Simulation summary

Q: What does r²SCAN give for WMo2Ru2 (Fmm2)?
A: The crystal density is 12.65 g/cm^3, the ⟨dNN⟩ is 2.615 Å and the mean Ru–neighbor distance (14 nearest neighbors) is 2.902 Å.

Task: estimate the SG4 result for Cu2 S3 Si1 (Cmc2_1) (+1% [100] uniaxial strain).
Answer: V/N 17.1 Å³/atom

Task: estimate the MACE-MPA-0 (machine-learned potential) result for Au1 C1 Ni1 Y2 (P4/mmm).
Answer: bulk modulus B 105 GPa

Q: What does r²SCAN give for SrAlF6 (Fm-3m) (+3.6% biaxial strain in the (001) plane)?
A: The density of states within about 0.2 eV of the Fermi energy is 1.766 states/eV per atom, the strain energy is 17.65 meV/atom and the average in-plane stress (tensile positive) is 3.685 GPa.

Q: What does optB88-vdW give for Lu1 Mn2 O6 (P-31m)?
A: The V/N is 11.0 Å³/atom.

Q: What does r²SCAN give for D019 WIr3 (P6_3/mmc)?
A: The 300 K lattice-scattering resistivity in the basal plane is 19.65 μΩ·cm, the 300 K lattice-scattering resistivity along c is 15.66 μΩ·cm, the electron-phonon mass enhancement parameter λ is 0.404 and the average distance an electron travels between collisions at 300 K is 6.689 nm.

Task: estimate the AM05 result for Cu1 Ni1 Si2 Ti1 (I-4m2).
Answer: formation energy per atom -0.57 eV/atom

Q: What does TASK give for Au1 Ca1 Sb1 Sr1 (F-43m) (+1.5% [100] uniaxial strain)?
A: The computed Eg (direct) is 1.252 eV.

Q: What does mBEEF give for Ag1 Cd1 Y2 (P4/mmm) (-2.4% equibiaxial strain in (001))?
A: The V/N is 24.7 Å³/atom.

Task: estimate the SevenNet-0 (machine-learned potential) result for TaCo2Al (Fm-3m) (-2.25% biaxial strain in the (001) plane).
Answer: strain energy -0.108 meV/atom and average in-plane stress (tensile positive) -0.510 GPa

Q: What does GGA-PBEsol give for Rh1 Si2 (Fm-3m)?
A: The lowest zone-centre optic mode frequency (negative when imaginary) is 275.6 cm-1.

Q: What does SevenNet-l3i5 (machine-learned potential) give for C2 Cu1 Na1 (P4/mmm)?
A: The formation energy per atom is 0.25 eV/atom.

Q: What does HLE16 give for Ga1 O3 Sn1 (P-31m)?
A: The electron effective mass m* is 0.27 mₑ.

Q: What does GGA-PBEsol give for C1 Si1 Y3 (Pm-3m) (with the lattice vectors of Sc3SiC)?
A: The ⟨dNN⟩ is 2.372 Å and the mean distance between the yttrium site and the 2 closest atoms is 2.190 Å.

Task: estimate the GGA-PBEsol result for Hf2 Pd1 Si2 (Immm) (external pressure of 1.5 GPa).
Answer: lowest zone-centre optic mode frequency (negative when imaginary) 118.0 cm-1

Q: What does HSE give for Al2NP (R3m)?
A: The V/N is 14.9 Å³/atom.

Q: What does SevenNet-0 (machine-learned potential) give for Al1 Cu1 (Cmmm)?
A: The V/N is 15.4 Å³/atom.
Measurements on Al1 Cu1 (C2/m) find a volume of 14.03 Å³/atom (diffraction).

Task: estimate the BEEF-vdW result for LiSeS7 (Cm).
Answer: V/N 23.0 Å³/atom

Q: What does GGA-PBEsol give for Al3 Ir2 Pd1 Ti3 (P-62m)?
A: The formation energy per atom is -0.82 eV/atom.

Task: estimate the BEEF-vdW result for Mo1 S2 Se2 V1 (P3m1) (external pressure of 1 GPa).
Answer: net magnetization 0.15 μ_B/atom

Task: estimate the SevenNet-l3i5 (machine-learned potential) result for HfTiNbAu (P4mm) (remark: doubtful: it relaxed to a cell whose proportions differ from the given one's by over 8%).
Answer: V/N 18.9 Å³/atom

Q: What does HISS give for W3Mo5 (P-4m2) (on the lattice of Ta3Mo5) (remark: doubtful: the average over energy may be far from the value at the Fermi level itself, and can even change the other way)?
A: The density of states within about 0.2 eV of the Fermi energy is 0.328 states/eV per atom.

Task: estimate the r²SCAN result for Ba2 Cd1 (C2/m).
Answer: lattice constant a 6.046 Å, b-axis lattice constant 6.046 Å, c lattice constant 8.314 Å, crystal density 4.541 g/cm^3, ⟨dNN⟩ 3.628 Å and mean Cd–neighbor distance (8 nearest neighbors) 3.628 Å

Q: What does OFR2 give for ScNbGa (P4/nmm)?
A: The density of states within about 0.2 eV of the Fermi energy is 0.498 states/eV per atom.

Task: estimate the optB88-vdW result for Mg3 Sc1 Y2 (P4/mmm).
Answer: density of states within about 0.2 eV of the Fermi energy 1.298 states/eV per atom

Q: What does rigid-ion Morse (force field) give for Ba2 O3 Zn1 (Cmc2_1) (remark: doubtful)?
A: The V/N is 19.0 Å³/atom.
As measured, Ba2 O3 Zn1 (C2/c) has a volume of 17.36 Å³/atom (diffraction).

Task: estimate the PET-OMat-S (machine-learned potential) result for As3 Ga2 In4 P3 (P3m1).
Answer: lowest zone-centre optic mode frequency (negative when imaginary) 31.50 cm-1

Q: What does HISS give for rutile SnO2 (P42/mnm) (+1.6% uniaxial strain along [110])?
A: The computed Eg (direct) is 4.281 eV, the strain energy is 3.660 meV/atom and the σ (uniaxial, tension positive) is 6.154 GPa.
Measurements on unstrained SnO2 (P42/mnm) find a band gap of 3.6 eV (bulk).

Task: estimate the GGA-PBEsol result for TaNiCuAl (F-43m).
Answer: bulk modulus B 193 GPa

Task: estimate the HSE result for Ca1 Co1 P2 Pd1 (F222).
Answer: computed energy gap 0.00 eV

Task: estimate the r2SCAN+D3(BJ)-ATM result for FrTl2NbSe2S2 (Fmm2).
Answer: average ε∞ 5.835 and zero-frequency electronic refractive index (directional average) 2.416

Task: estimate the GGA-PBEsol result for IrPdO2 (R-3m).
Answer: density of states within about 0.2 eV of the Fermi energy 0.286 states/eV per atom, mean magnitude of the group velocity on the Fermi surface 3.238 10⁵ m/s, modulus of rigidity (Hill average) 50.00 GPa, VRH Young's modulus 139.0 GPa, elastic constant C11 262.6 GPa and elastic constant C12 145.8 GPa